Computed values

| Crystal | Space group | Case | Functional | Remark | Result | experiment |
|---|---|---|---|---|---|---|
| Cl₂Cs₂F₄Ti | No. 12 | +1.6% equibiaxial strain in (001), other strain components zero | DSH | - | calculated E_g 8.2 eV | - |
| Ge₃RhY | No. 107 | - | PET-MAD-S 1.6 (machine-learned potential) | - | E_form -0.6 eV/atom | - |
| cinnabar HgTe | - | - | PBEsol | - | atomic volume 30 Å3/atom | HgTe (F-43m): volume 33.85 Å³/atom (diffraction) |
| F₃RbTa | No. 221 | -2.25% equibiaxial strain in (001), other strain components zero | PBEsol | - | D(E) averaged from about 0.2 eV below to about 0.2 eV above E_F 0.995 states/eV per atom; strain energy 9.940 meV atom⁻¹; half-trace of the in-plane stress tensor (compression negative) -4.934 GPa | - |
| PtS | No. 84 | -0.75% biaxial strain parallel to (001) | HSE06 | - | calculated minimum vertical band gap 1.356 eV; strain energy 1.627 meV atom⁻¹; half-trace of the in-plane stress tensor (compression negative) -2.046 GPa | unstrained PtS (P42/mmc): band gap 1.4 eV (powder, diffuse reflectance) |
| Cs4Pt2S2TeSe | Cm | at 8 GPa | r2SCAN | without LO-TO splitting | highest phonon wavenumber at q = 0 (without LO–TO splitting) 344 1/cm | - |
| SrZnP | C2/m | on the lattice of CaZnP | SCAN | - | calculated minimum vertical band gap 1.037 eV | - |
| AsSeCl | P3m1 | -1.5% biaxial strain in the (0001) plane | r2SCAN+D3(BJ) | - | atomic volume 23 Å3/atom | - |
| Sr3Al2S6 | I4/mmm | - | HSE06 | - | calculated minimum vertical band gap 1.768 eV; harmonic average of the effective mass of holes over crystal directions 0.494 m0 | - |
| GaAl3AsSb3 | Amm2 | - | PBEsol | - | G_VRH 29.66 GPa; polycrystalline Young's modulus (Hill) 75.55 GPa; Hill-averaged Poisson ratio 0.274; H_V (empirical estimate) 4.479 GPa; speed of sound (longitudinal, polycrystalline) 4.619 km/s; transverse sound velocity v_t of the polycrystalline aggregate 2.579 km/s | - |
| AuClCs₃I₂K | No. 6 | - | PBEsol | - | E_form -1.4 eV/atom | - |
| S | No. 20 | +1.5% biaxial strain parallel to (001) | DD-RSH-CAM | doubtful: the k-points may have missed a band edge, or a crossing of bands | calculated minimum vertical band gap 3.687 eV | - |
| ordered Mg₀.₇₅Zn₀.₂₅S | No. 166 | - | LDA | - | harmonic average of the effective mass of holes over crystal directions 0.732 m0 | - |
| ordered Cd₀.₂₅Hg₀.₅Zn₀.₂₅Te | No. 115 | +2% biaxial strain parallel to (110) | evGW0@r2SCAN | - | calculated minimum vertical band gap 0.597 eV | - |
| CGe₃ | No. 166 | +1.6% biaxial strain parallel to (0001) | r2SCAN | - | frequency of the lowest Γ-point optical mode (negative values denote imaginary frequencies) 57.31 1/cm | - |
| HfO₄Pb | No. 119 | - | LDA | doubtful: it includes the strain energy of another functional's geometry | E_form -2.4 eV/atom | - |
| BaLiP | No. 129 | - | HSE06 | - | calculated E_g 0.9 eV | - |
| AuLi₂Si | No. 216 | - | r2SCAN | - | bulk resistivity at room temperature 10 μΩ-cm | - |
| Ni₂ReTi₃ | No. 123 | - | r2SCAN+rVV10 | - | atomic volume 14 Å3/atom | - |
| SSiTe | No. 14 | - | r2SCAN+D3(BJ) | - | atomic volume 29 Å3/atom | - |
| F₆HgSi | No. 148 | - | AFQMC | - | cohesive energy per atom 4.026 eV/atom | - |
| ordered Ti₀.₅Hf₀.₅Ir | No. 123 | at the lattice parameters of ScHfIr₂ | PBEsol | - | mean nearest-neighbour distance 2.742 Å; ⟨d_NN⟩ (Ti site, 14-fold coordination) 2.916 Å | - |
| CrHf₂Mn₃ | No. 166 | under uniaxial strain of -1.5% in the [11̄00] direction | PBEsol | without LO-TO splitting | highest phonon wavenumber at q = 0 (without LO–TO splitting) 354 1/cm | - |
| hexagonal GeSb₄Te₇ | - | under uniaxial strain of -0.75% in the [112̄0] direction | B1WC | doubtful | calculated E_g 0.8 eV | GeSb4Te7 (amorphous): optical gap 0.5 eV (film, optical transmission) |